{"formula": "FeCo4", "sg": "No. 12", "xc": "EAM (force field)", "G_Hill [GPa]": 52.43, "Young's modulus (Voigt–Reuss–Hill average) [GPa]": 142.3, "Poisson's ratio (Voigt–Reuss–Hill average)": 0.357, "longitudinal wave speed cL in a polycrystal [km/s]": 5.222, "speed of sound (shear waves, polycrystal) [km/s]": 2.463, "Debye temperature derived from elastic moduli [K]": 368.8}
{"formula": "ordered PtPdSe2Te1.5S0.5", "case": "two-dimensional crystal", "xc": "GGA-PBEsol", "remark": "doubtful", "ionization potential [eV]": 5.2}
{"formula": "ordered Sn0.2Si0.8C", "sg": "No. 160", "case": "neutral missing silicon atom (site 2 of 4), 30-atom cell, from the pure elements", "xc": "GGA-PBEsol", "ΔEf [eV]": 7.7}
{"formula": "CaCl2", "sg": "Fm-3m", "case": "neutral Cl vacancy, 24-atom cell, Cl-rich", "xc": "PBE+D3(BJ)", "remark": "doubtful", "ΔEf [eV]": 5.2}
{"formula": "Ba3N", "sg": "No. 162", "case": "neutral interstitial boron atom, 24-atom cell", "xc": "r²SCAN", "D(E) averaged from about 0.4 eV below to about 0.4 eV above EF [states/eV per atom]": 0.825}
{"formula": "ordered Al0.25Ga0.75P0.25Sb0.75", "sg": "No. 6", "xc": "GGA-PBEsol", "remark": "doubtful", "G_Hill [GPa]": 31.48, "Young's modulus (Voigt–Reuss–Hill average) [GPa]": 79.78, "Poisson's ratio (Voigt–Reuss–Hill average)": 0.267, "empirically predicted hardness HV [GPa]": 4.753, "longitudinal wave speed cL in a polycrystal [km/s]": 4.471, "speed of sound (shear waves, polycrystal) [km/s]": 2.519}
{"formula": "MoSSe", "sg": "No. 156", "case": "neutral missing selenium atom (site 4 of 4), 36-atom cell, from the pure elements", "xc": "MACE-MPA-0+D3(BJ) (machine-learned potential)", "ΔEf [eV]": 2.7}
{"formula": "zeta-Nb4C3", "case": "boron-on-carbon substitution (site 2 of 2), 1 in 12", "xc": "GGA-PBEsol", "substitutional energy [eV]": 0.4}
{"formula": "WTeSe", "sg": "No. 12", "case": "two-dimensional crystal, 2 layers", "xc": "rev-vdW-DF2", "remark": "doubtful", "hole effective mass (harmonic mean over directions) [m0]": 0.442}
{"formula": "BaCu2Se2", "sg": "No. 139", "case": "neutral copper-on-selenium antisite, 25-atom cell", "observed": "undoped BaCu2Se2 (Pnma): band gap 1.63 eV (diffuse reflectance)", "xc": "optB88-vdW", "theoretical largest eigenvalue gap in the neighborhood of the Fermi level [eV]": 0.953, "theoretical energy separation between the highest filled and lowest empty states [eV]": 0.000}
{"formula": "Ba4ZrO6", "sg": "No. 167", "xc": "PW91", "remark": "doubtful: it includes the strain energy of another functional's geometry", "formation energy from the elements [eV per atom]": -2.9}
{"formula": "B2 CoFe", "sg": "Pm-3m", "case": "(110) surface, 8.0 Å film", "xc": "GGA-PBE", "net spin moment [μ_B/atom]": 2.3}